Simulation summary

Within r²SCAN, LiBiO2 (lithium bismuth oxide) (C2/c) is found to have a calculated bandgap of 2.7 eV.
orthorhombic perovskite CrScO3 was studied in HSE06, where its calculated bandgap equals 4.3 eV.
Within HSE06, NaMgBi (Pnma) is found to have a calculated bandgap of 0.6 eV.
Within HSE06, SrMgTe2 (P21/c) is found to have a calculated bandgap of 2.7 eV.
Within DD-r2SCANH with spin-orbit coupling, RbClO3 (R3m) is found to have a calculated bandgap of 9.3 eV.
Within r²SCAN, Y2ZrO5 (C2/m) is found to have a calculated bandgap of 4.2 eV.
fluorite-type MgF2 (Fm-3m) was studied in r2SCAN0, where its calculated bandgap equals 10.2 eV. As measured, MgF2 (P42/mnm) has an optical gap of 11.8 eV (single crystal).
Cs2LaBiTe4 (cesium lanthanum bismuth telluride) (R-3m) was studied in HSE06+D3, where its calculated bandgap equals 1.7 eV.
Within r²SCAN, Y2SnI2 (P-3m1) (no spin) is found to have a calculated bandgap of 0.2 eV.
TlOH (P-3m1) was studied in evGW0, where its calculated bandgap equals 3.5 eV.
La2MnRhO6 (lanthanum manganese rhodium oxide) (P2_1/c) was studied in PBE, where its calculated bandgap equals 0.0 eV.
TlOCl (R-3m) was studied in HSE06, where its calculated bandgap equals 1.7 eV.
LuBiO2I2 (P4mm) was studied in HSE06, where its calculated bandgap equals 2.8 eV.
MnBaNa2O4F (I4/mcm) was studied in r²SCAN, where its calculated bandgap equals 1.9 eV.
CaPdF6 (R-3) was studied in HSE06, where its calculated bandgap equals 4.6 eV.
Y2Li3As2P (R3m) was studied in r2SCAN+rVV10, where its calculated bandgap equals 0.0 eV.
Within HSE06, KLiMgSn (F-43m) is found to have a calculated bandgap of 0.0 eV.
Within r2SCANh, Hg2Si2O5 (C2) is found to have a calculated bandgap of 4.2 eV.
Rb2GeF6 (P-3m1) was studied in PBE0, where its calculated bandgap equals 9.3 eV.
HgV2O6 (mercury vanadium oxide) (C2/m) was studied in r²SCAN, where its calculated bandgap equals 2.7 eV.
Within r²SCAN, Ti2TaC2 (titanium tantalum carbide) (C2/m) is found to have a calculated bandgap of 0.0 eV.
PtGa2WO6 (platinum gallium tungsten oxide) (Cmmm) was studied in HSE06, where its calculated bandgap equals 0.1 eV.
K2Lu5Au3O10 (potassium lutetium gold oxide) (R3m) was studied in HSE06, where its calculated bandgap equals 3.6 eV.
CuBr3 (P3121) was studied in HSE06, where its calculated bandgap equals 0.4 eV.
Within HSE06, Cs3AcBr6 (cesium actinium bromide) (R-3c) is found to have a calculated bandgap of 5.8 eV.
LiNaS2O7 (P1) was studied in r²SCAN, where its calculated bandgap equals 6.3 eV.
Mg6MnO8 (Fm-3m) was studied in r2SCAN+U, where its calculated bandgap equals 3.4 eV.
Li6BeF8 (lithium beryllium fluoride) (Fm-3m) was studied in HSE06, where its calculated bandgap equals 11.2 eV.
WCs2Cl4F2 (I4/mmm) was studied in HSE06, where its calculated bandgap equals 1.7 eV.
SrCu2Sb2 (strontium copper antimonide) (P4/nmm) was studied in HSE06, where its calculated bandgap equals 0.0 eV. When SrCu2Sb2 (P4/nmm) is measured, the band gap is 0 eV (a metal, no gap).
Li2TiF6 (lithium titanium fluoride) (P-31m) was studied in HSE06, where its calculated bandgap equals 6.9 eV.
Ti2Se (titanium selenide) (R3m) was studied in HSE06, where its calculated bandgap equals 0.0 eV.